{"formula": "Ga7Au4Y3", "sg": "C2/m", "xc": "r²SCAN", "density [g/cm³]": 9.61, "energy above competing phases [meV/atom]": 2, "cohesive energy [eV/atom]": 3.96, "states at Fermi level [per eV per atom]": 0.28}
{"formula": "Sn3Hg3La2", "sg": "Pmmm", "xc": "G0W0@HSE06 with spin-orbit coupling", "margin of the class by G0W0 [eV]": 0.12}
{"formula": "Sc4SnS2", "sg": "Pnma", "case": "no spin", "xc": "r²SCAN", "volume [Å³ per atom]": 20.2}
{"formula": "Sn3In2S7", "sg": "P21/m", "xc": "r²SCAN+rVV10", "bulk modulus [GPa]": 45}
{"formula": "V4CN", "sg": "C2/m", "xc": "r²SCAN", "bulk modulus [GPa]": 246}
{"formula": "3R-MoS2", "sg": "R3m", "xc": "HSE06+D3", "net magnetic moment [μB per atom]": 0.00}
{"formula": "Rh2BeO4", "sg": "Pnma", "case": "temperature: 300", "xc": "GGA-PBEsol", "lattice thermal conductivity in its best direction at 300 K by the Boltzmann equation in PBEsol [W/(m K)]": 70.64, "mean lattice thermal conductivity with one isotope of each element at 300 K by the Boltzmann equation in PBEsol [W/(m K)]": 65.23, "share of the heat-carrying phonons' scattering that is by four-phonon collisions at 300 K by the Boltzmann equation in PBEsol [%]": 2.0, "free path beyond which half of the heat is carried at 300 K by the Boltzmann equation in PBEsol [nm]": 202.6, "lattice thermal conductivity along a at 300 K by the Boltzmann equation in PBEsol [W/(m K)]": 61.67, "lattice thermal conductivity along b at 300 K by the Boltzmann equation in PBEsol [W/(m K)]": 70.64}
{"formula": "WTiCa2O6", "sg": "P21/c", "xc": "r²SCAN+U+rVV10", "lowest optical vibration [cm⁻¹]": 101}
{"formula": "Sn2ZnCdSb4", "sg": "I-4", "case": "gap: own, wavelength: 193, period: 100, width: 30, height: 150", "xc": "r²SCAN+rVV10, with independent particles", "film's refractive index n at 193 nm": 0.85, "film's extinction coefficient k at 193 nm": 2.11}
{"formula": "zircon-type VScO4", "xc": "r²SCAN, from the elastic constants", "longitudinal sound speed of a polycrystal [km/s]": 7.76, "shear sound speed of a polycrystal [km/s]": 3.54, "Debye temperature from the elastic constants [K]": 507}
{"formula": "LuYO4", "sg": "Cm", "case": "temperature: 300", "xc": "HSE", "lattice thermal conductivity in its best direction at 300 K by the Boltzmann equation in HSE06 [W/(m K)]": 16.34, "mean lattice thermal conductivity with one isotope of each element at 300 K by the Boltzmann equation in HSE06 [W/(m K)]": 14.60, "share of the heat-carrying phonons' scattering that is by four-phonon collisions at 300 K by the Boltzmann equation in HSE06 [%]": 2.9, "free path beyond which half of the heat is carried at 300 K by the Boltzmann equation in HSE06 [nm]": 53.5, "lattice thermal conductivity along a at 300 K by the Boltzmann equation in HSE06 [W/(m K)]": 16.32, "lattice thermal conductivity along b at 300 K by the Boltzmann equation in HSE06 [W/(m K)]": 15.76}
{"formula": "YHg", "sg": "Pm-3m", "xc": "r²SCAN", "net magnetic moment [μB per atom]": 0.00}
{"formula": "AuCa3", "sg": "Pnma", "xc": "r²SCAN", "bulk modulus [GPa]": 27}
{"formula": "GaScO3", "sg": "P63cm", "case": "temperature: 300, mass of: Sc, mass: 88.9", "xc": "Boltzmann equation in r²SCAN, with Sc's mass set to 88.9", "mean lattice thermal conductivity at 300 K by the Boltzmann equation in r2SCAN, with one element's mass changed [W/(m K)]": 11.63, "lattice thermal conductivity in its best direction at 300 K by the Boltzmann equation in r2SCAN, with one element's mass changed [W/(m K)]": 12.50, "lattice thermal conductivity in its worst direction at 300 K by the Boltzmann equation in r2SCAN, with one element's mass changed [W/(m K)]": 11.20, "ratio of the best direction's lattice thermal conductivity to the worst's at 300 K by the Boltzmann equation in r2SCAN, with one element's mass changed": 1.12, "mean lattice thermal conductivity with one isotope of each element at 300 K by the Boltzmann equation in r2SCAN, with one element's mass changed [W/(m K)]": 11.66, "mean width of the phonons, as a share of their frequency, at 300 K by the Boltzmann equation in r2SCAN, with one element's mass changed [%]": 2.13}
{"formula": "Ca3GeN3", "sg": "R-3", "xc": "r²SCAN", "density [g/cm³]": 3.45, "energy above competing phases [meV/atom]": -3, "cohesive energy [eV/atom]": 4.49}
{"formula": "Bi5S7", "sg": "C2/m", "xc": "r²SCAN", "density [g/cm³]": 6.65, "energy above competing phases [meV/atom]": 68, "cohesive energy [eV/atom]": 3.02, "states at Fermi level [per eV per atom]": 0.35}
{"formula": "Hg2WO4", "sg": "C2/c", "case": "temperature: 900, bands: hse06, carriers: holes, doping: 19", "xc": "AMSET (r²SCAN's bands fitted to HSE06's, with spin-orbit coupling)", "mobility of holes at 900 K by AMSET [cm²/(V s)]": 2, "mobility of holes at 900 K by AMSET along the second-best axis [cm²/(V s)]": 1, "share of polar phonons in the pure crystal's scattering of holes at 900 K [%]": 93, "rate at which polar phonons scatter holes in the pure crystal at 900 K [per ps]": 739.9, "mobility with 10¹⁹ holes per cm³ at 900 K by AMSET [cm²/(V s)]": 3, "conductivity with 10¹⁹ holes per cm³ at 900 K by AMSET [S/cm]": 4}
{"formula": "Pb3GeO8", "sg": "Immm", "xc": "r²SCAN", "density [g/cm³]": 8.83, "energy above competing phases [meV/atom]": 73, "cohesive energy [eV/atom]": 3.99}
{"formula": "NiV4P6O24", "sg": "P-1", "case": "temperature: 300", "xc": "r²SCAN+U", "remark": "without scattering by spins", "lattice thermal conductivity in its best direction at 300 K by the Boltzmann equation in r2SCAN+U [W/(m K)]": 4.24, "mean lattice thermal conductivity with one isotope of each element at 300 K by the Boltzmann equation in r2SCAN+U [W/(m K)]": 3.45, "lattice thermal conductivity along a at 300 K by the Boltzmann equation in r2SCAN+U [W/(m K)]": 3.40, "lattice thermal conductivity along b at 300 K by the Boltzmann equation in r2SCAN+U [W/(m K)]": 2.89, "lattice thermal conductivity along c at 300 K by the Boltzmann equation in r2SCAN+U [W/(m K)]": 3.49}
{"formula": "Al3YN4", "sg": "Cm", "xc": "r²SCAN", "net magnetic moment [μB per atom]": 0.00}
{"formula": "Ti2Ba3O7", "sg": "Fmm2", "xc": "r²SCAN", "formation energy [eV per atom]": -3.34}
{"formula": "ThSe", "sg": "Fm-3m", "xc": "r²SCAN, harmonic", "lowest optical phonon at Γ (negative if imaginary) by r2SCAN [cm⁻¹]": 185, "highest phonon at Γ without the LO shift by r2SCAN [cm⁻¹]": 185, "lowest phonon among the waves that double the cell (negative if imaginary) by r2SCAN [cm⁻¹]": -38, "most imaginary phonon (negative, or 0 if there is none) by r2SCAN [cm⁻¹]": -38, "top of the phonon spectrum by r2SCAN [cm⁻¹]": 191}
{"formula": "Ca3MgSe4", "sg": "Cmmm", "xc": "r²SCAN", "formation energy [eV per atom]": -2.08}
{"formula": "delafossite GaCuO2", "xc": "r²SCAN+U", "volume [Å³ per atom]": 10.9, "experiment": "volume 11.32 Å³/atom (diffraction)"}